First-principles data

Ti₃Mo₂Si₃C (No. 20) was studied in r²SCAN, where its volume equals 13.4 A^3/atom.

LiSc₂Al (No. 225) was studied in r²SCAN, where its volume equals 20.0 A^3/atom.

Within r²SCAN, Sr(PF₆)F (No. 14) is found to have a volume of 13.1 A^3/atom.

Within r2SCAN+rVV10, HfO(C4O4) (P4/m) is found to have a volume of 14.3 A^3/atom.

Within r2SCAN+rVV10, KAlAs2 (P42/ncm) is found to have a volume of 27.2 A^3/atom.

Mg₂Pd₄SnSi (No. 166) was studied in r²SCAN, where its volume equals 15.6 A^3/atom.

Within r2SCANh, Li₂HgCdSb₂ (No. 115) is found to have a volume of 24.7 A^3/atom.

MnFe₂Pd (No. 225) was studied in r²SCAN, where its volume equals 13.4 A^3/atom.

Sr₆PdPt (No. 149) was studied in PBE, where its volume equals 44.0 A^3/atom.

CuAlI₂Cl₄ (No. 121) was studied in r2SCAN+rVV10, where its volume equals 32.2 A^3/atom.

TlHfS2 (P63/mmc) was studied in r²SCAN, where its volume equals 25.0 A^3/atom.

RbK₂OI (No. 123) was studied in r2SCAN+rVV10, where its volume equals 30.6 A^3/atom.

Within r2SCAN+D4, (NF3)(BrF5) (Cm) is found to have a volume of 14.7 A^3/atom.

Within r2SCAN+rVV10, NaI (No. 194) is found to have a volume of 32.7 A^3/atom. When NaI (Fm-3m) is measured, the volume is 33.90 Å³/atom (diffraction).

CaGeTe₂ (No. 166) was studied in r²SCAN, where its volume equals 29.9 A^3/atom.

Within PBEsol, NaAu₄Al₄ (No. 97) is found to have a volume of 20.3 A^3/atom.

Within r²SCAN, LiSmHoAl (No. 216) is found to have a volume of 24.7 A^3/atom.

Within r²SCAN, LuRu₂Sb (No. 225) is found to have a volume of 16.9 A^3/atom.

ZnWN₂ (No. 194) was studied in HSE06, where its volume equals 11.4 A^3/atom.

BiSeCl (Pnma) was studied in r2SCAN+rVV10, where its volume equals 28.4 A^3/atom.

LiMnBr4 (P21/c) was studied in r2SCAN+U, where its volume equals 25.8 A^3/atom.

Sr3SnN (Pm-3m) was studied in r²SCAN, where its volume equals 28.7 A^3/atom.

Er₂PdGe₆ (No. 38) was studied in r²SCAN, where its volume equals 19.5 A^3/atom.

Na₂SnF₆ (No. 136) was studied in r2SCAN+rVV10, where its volume equals 13.9 A^3/atom.

Within r2SCAN+D3, rhombohedral Bi₂Se₃ is found to have a volume of 29.1 A^3/atom. In experiments on it, the volume is 28.38 Å³/atom (diffraction).

Within r²SCAN, LuOF (No. 166) is found to have a volume of 12.5 A^3/atom.

CaY5As4 (P-3m1) was studied in r²SCAN, where its volume equals 28.3 A^3/atom.

Within r²SCAN, Rb₂ZnF₆ (No. 225) is found to have a volume of 16.9 A^3/atom.

Within r²SCAN, Li₄(BH₄)(NH₂)₃ (No. 199) is found to have a volume of 8.0 A^3/atom. In the lab, it shows a volume of 8.46 Å³/atom (293 K, diffraction).

Within r²SCAN, Lu3ScPb2Te2 (P3m1) is found to have a volume of 28.4 A^3/atom.

Tl2UO4 (P-3m1) was studied in r2SCAN+rVV10, where its volume equals 17.5 A^3/atom.

Within r²SCAN, CePtN (No. 129) is found to have a volume of 18.5 A^3/atom.